DFT results

Compound  Space group  experiment  Method  Remark  Result
millerite (NiS)  -  NiS (P63/mmc): ordered moment = 1.66 μB (for Ni, 4.2 K, neutron powder diffraction)  r2SCAN+rVV10  the magnetic order is undecided  maximum atomic magnetic moment μ_max 0.43 μ_B; magnetization 0.00 T; magnitude of the spin polarisation of the Fermi-level density of states 0.00 %; energetic preference for ferromagnetism over the lowest-lying alternative ordering -0.8 meV per magnetic atom
AgNiF3  Pnma, #62  -  r2SCAN+U  -  maximum atomic magnetic moment μ_max 1.74 μ_B; magnetization 0.00 T; energetic preference for ferromagnetism over the lowest-lying alternative ordering -51 meV per magnetic atom
ZrCo3Ge3  C2/m  -  r2SCAN meta-GGA  -  maximum atomic magnetic moment μ_max 1.34 μ_B; magnetization 0.00 T; magnitude of the spin polarisation of the Fermi-level density of states 0.00 %; energetic preference for ferromagnetism over the lowest-lying alternative ordering -48 meV per magnetic atom
MnScN2  P2_1/c, #14  -  r2SCAN meta-GGA  -  maximum atomic magnetic moment μ_max 3.20 μ_B; magnetization 0.00 T; magnitude of the spin polarisation of the Fermi-level density of states 0.00 %; energetic preference for ferromagnetism over the lowest-lying alternative ordering -99 meV per magnetic atom
Cr2SnTe5  P3, #143  -  r2SCAN+rVV10  the magnetic order is undecided  maximum atomic magnetic moment μ_max 3.18 μ_B; magnetization 0.28 T; magnitude of the spin polarisation of the Fermi-level density of states 16 %; energetic preference for ferromagnetism over the lowest-lying alternative ordering 0.0 meV per magnetic atom
ScMnInBi3  P6_3mc, #186  -  r2SCAN+rVV10  -  maximum atomic magnetic moment μ_max 4.16 μ_B; magnetization 0.29 T; magnitude of the spin polarisation of the Fermi-level density of states 32 %; energetic preference for ferromagnetism over the lowest-lying alternative ordering 15 meV per magnetic atom
CrNb4Se8  P63/mmc  -  r2SCAN+rVV10  -  maximum atomic magnetic moment μ_max 2.88 μ_B; magnetization 0.00 T; magnitude of the spin polarisation of the Fermi-level density of states 0.00 %; energetic preference for ferromagnetism over the lowest-lying alternative ordering -14 meV per magnetic atom
TlCu3Ti2S5  Cmcm  -  r2SCAN meta-GGA  -  maximum atomic magnetic moment μ_max 0.77 μ_B; magnetization 0.00 T; energetic preference for ferromagnetism over the lowest-lying alternative ordering -14 meV per magnetic atom
HfFeSi2  Immm, #71  -  r2SCAN meta-GGA  the magnetic order is undecided  maximum atomic magnetic moment μ_max 1.82 μ_B; magnetization 0.00 T; magnitude of the spin polarisation of the Fermi-level density of states 0.00 %; energetic preference for ferromagnetism over the lowest-lying alternative ordering -9 meV per magnetic atom
CrTa17N9  Cm  -  r2SCAN meta-GGA  -  maximum atomic magnetic moment μ_max 2.18 μ_B; magnetization 0.00 T; magnitude of the spin polarisation of the Fermi-level density of states 0.00 %; energetic preference for ferromagnetism over the lowest-lying alternative ordering -34 meV per magnetic atom
BaMn2O4  I4_1/a, #88  -  r2SCANh  -  maximum atomic magnetic moment μ_max 3.18 μ_B; magnetization 0.00 T; energetic preference for ferromagnetism over the lowest-lying alternative ordering -35 meV per magnetic atom
ZnMn2SiS5  Cmm2, #35  -  r2SCAN meta-GGA  -  maximum atomic magnetic moment μ_max 4.13 μ_B; magnetization 0.00 T; energetic preference for ferromagnetism over the lowest-lying alternative ordering -114 meV per magnetic atom
NaCo2InIr2S8  P-1, #2  -  r2SCAN+rVV10  -  maximum atomic magnetic moment μ_max 1.93 μ_B; magnetization 0.00 T; energetic preference for ferromagnetism over the lowest-lying alternative ordering -44.4 meV per magnetic atom
MnPdGa4  I4/mmm, #139  -  r2SCAN meta-GGA  -  maximum atomic magnetic moment μ_max 2.72 μ_B; magnetization 0.00 T; magnitude of the spin polarisation of the Fermi-level density of states 0.00 %; energetic preference for ferromagnetism over the lowest-lying alternative ordering -203 meV per magnetic atom
TaVWCrAgAl  P4mm, #99  -  r2SCAN meta-GGA  -  maximum atomic magnetic moment μ_max 3.37 μ_B; magnetization 0.00 T; magnitude of the spin polarisation of the Fermi-level density of states 0.00 %
YVCo3  P-6m2, #187  -  r2SCAN meta-GGA  the magnetic order is undecided  maximum atomic magnetic moment μ_max 1.77 μ_B; magnetization 0.00 T; magnitude of the spin polarisation of the Fermi-level density of states 0.00 %
Er2Fe14Co3  R-3m  -  r2SCAN meta-GGA  4f moments left out  maximum atomic magnetic moment μ_max 2.96 μ_B; magnetization 1.89 T; magnitude of the spin polarisation of the Fermi-level density of states 38 %; energetic preference for ferromagnetism over the lowest-lying alternative ordering 134 meV per magnetic atom
Fe2MnSn  Cmcm, #63  Fe2MnSn (P63/mmc): saturation moment per atom = 1.468 μB (polycrystal, 10 K)  r2SCAN meta-GGA  -  maximum atomic magnetic moment μ_max 3.46 μ_B; magnetization 1.72 T; magnitude of the spin polarisation of the Fermi-level density of states 49 %; energetic preference for ferromagnetism over the lowest-lying alternative ordering 14 meV per magnetic atom
CaCuZnMnSe4  P3m1, #156  -  r2SCAN meta-GGA  -  maximum atomic magnetic moment μ_max 4.36 μ_B; magnetization 0.00 T; magnitude of the spin polarisation of the Fermi-level density of states 0.00 %; energetic preference for ferromagnetism over the lowest-lying alternative ordering -66 meV per magnetic atom
MgRu  P41  -  r2SCAN meta-GGA  the magnetic order is undecided  maximum atomic magnetic moment μ_max 0.33 μ_B; magnetization 0.00 T; magnitude of the spin polarisation of the Fermi-level density of states 0.00 %; energetic preference for ferromagnetism over the lowest-lying alternative ordering -2 meV per magnetic atom
MgMnGe  P4/nmm, #129  ordered moment = 2.9 μB (powder, for Mn, 2 K, neutron diffraction)  r2SCAN meta-GGA  -  maximum atomic magnetic moment μ_max 3.58 μ_B; magnetization 0.00 T; magnitude of the spin polarisation of the Fermi-level density of states 0.00 %; energetic preference for ferromagnetism over the lowest-lying alternative ordering -150 meV per magnetic atom
LuCr2Ga4  I4/mmm, #139  -  r2SCAN meta-GGA  -  maximum atomic magnetic moment μ_max 3.08 μ_B; magnetization 0.00 T; magnitude of the spin polarisation of the Fermi-level density of states 0.00 %; energetic preference for ferromagnetism over the lowest-lying alternative ordering -182 meV per magnetic atom
CuFeO2  P4_2/mmc, #131  CuFeO2 (delafossite, rhombohedral, R-3m): saturation moment per atom = 1.25 μB (powder, in a saturating field, 8 K, pulsed-field magnetization); CuFeO2 (R-3m): ordered moment = 4.4 μB (for Fe, by neutron diffraction)  r2SCAN+U  -  maximum atomic magnetic moment μ_max 3.71 μ_B; magnetization 0.00 T; energetic preference for ferromagnetism over the lowest-lying alternative ordering -237 meV per magnetic atom
MnNiAs  Pnma, #62  -  r2SCAN meta-GGA  -  maximum atomic magnetic moment μ_max 3.92 μ_B; magnetization 1.12 T; magnitude of the spin polarisation of the Fermi-level density of states 78 %; energetic preference for ferromagnetism over the lowest-lying alternative ordering 18 meV per magnetic atom